Computed values

| formula | symmetry | case | method | remark | theoretical VBM–CBM gap [eV] | experimental value |
|---|---|---|---|---|---|---|
| HgP2 | Cm | (11-20) surface, 6.7 Å film | r2SCAN meta-GGA | - | 0.00 | - |
| Li2TeI6 | R-3, rhombohedral | 2D form, 2-layer slab | HSE06+D3 | - | 2.80 | - |
| Na2InGaSe4 | I-4, tetragonal | (100) slab, thickness t = 16.8 Å | optB88-vdW | - | 1.37 | - |
| YSc2Pd3 | P4/mmm, tetragonal | (110) slab, thickness t = 4.7 Å | HSE06 hybrid DFT | - | 0.00 | - |
| AgCu4Al2 | - | slab cut parallel to the (100) plane, around 8 Å in thickness, indices relative to the ordered structure's axes, outermost Ag exchanged for Ir | r2SCAN meta-GGA | - | 0.00 | - |
| La2Ir2Ni | Immm, orthorhombic | (100) slab, thickness t = 6.4 Å | BLYP | - | 0.00 | - |
| Sn2HgBi2 | P-1, triclinic | - | r2SCAN meta-GGA | - | 0.00 | - |
| MgCu2Zn4 | I4/mmm, tetragonal | (100) slab, thickness t = 9.5 Å | r2SCAN meta-GGA | - | 0.00 | - |
| Cu5O8 | F-43m, cubic | - | WC | - | 0.00 | - |
| BNbO4 | F-43m, cubic | (110) slab, thickness t = 8.1 Å | HISS+SOC | - | 2.34 | - |
| CuAsSe2 | - | slab cut parallel to the (100) plane, around 8 Å in thickness, indices relative to the ordered structure's axes, outermost As exchanged for P | GGA-PBEsol | - | 0.40 | - |
| SnGe4Se4Te | R3m | (11-20) surface, 6.0 Å film | GGA-PBEsol | - | 0.47 | - |
| Mg4MnPd5 | P4/mmm, tetragonal | (110) slab, thickness t = 8.5 Å | HSE06 hybrid DFT | not the ground state | 0.00 | - |
| CsRbHOCl | Cm, monoclinic | (010) slab, thickness t = 8.6 Å | HSEsol | - | 4.09 | - |
| MgFe4Rh5 | P4/mmm | - | DFT-LDA | - | 0.00 | - |
| BaCuAs | P2_13, cubic | (001) slab, thickness t = 6.6 Å | AM05 | - | 0.74 | - |
| TiTa4C4 | I4/m | - | rev-vdW-DF2 | - | 0.00 | - |
| Pd2NiGe4 | C2/m, monoclinic | - | HSE06 hybrid DFT | - | 0.00 | - |
| Ca2Cu3O5 | Cmmm, orthorhombic | (100) slab, thickness t = 5.8 Å | HISS | - | 0.00 | - |
| Zr4RhGa | I422, tetragonal | (100) slab, thickness t = 9.9 Å | HSE06 hybrid DFT | - | 0.00 | - |
| Au8AgZn6 | - | slab cut parallel to the (0001) plane, around 11 Å in thickness, indices relative to the ordered structure's axes, outermost Au exchanged for Pd | HISS | - | 0.00 | - |
| ScNiGa2 | Cmcm, orthorhombic | - | BEEF-vdW | - | 0.00 | - |
| TiPt2Al | P4/mmm | - | PBEsol+DMFT | - | 0.00 | - |
| Sc6AsS5 | C2/m, monoclinic | - | BEEF-vdW | - | 0.00 | - |
| BaSrZnAl | R3m | (11-20) surface, 8.9 Å film | HSE06 hybrid DFT | - | 0.00 | - |
| Cd2HgSSe2 | Cmc2_1, orthorhombic | (010) slab, thickness t = 3.7 Å | sX-LDA | - | 2.11 | - |
| Ga4NP2Sb | P3m1, trigonal | (11-20) slab, thickness t = 9.5 Å | HSE06 hybrid DFT | - | 1.33 | - |
| TaMoC2 | P2, monoclinic | - | GGA-PBEsol | - | 0.00 | - |
| VRu3 | Pm-3m | (111) surface, 8.7 Å film | GGA-PBEsol | - | 0.00 | - |
| Hf2IrPd | - | slab cut parallel to the (001) plane, around 9 Å in thickness, indices relative to the ordered structure's axes, outermost Ir exchanged for Co | HSE06 hybrid DFT | - | 0.00 | - |
| Ba3Pd2Ge4 | - | (110) film, about 8 Å thick (on the ordered crystal's own axes) | r2SCAN meta-GGA | - | 0.00 | - |
| Bi4MoWO12 | C2 | - | SCAN | - | 2.21 | Bi4MoWO12 (alloy, Pca21): band gap 2.59 eV (diffuse reflectance) |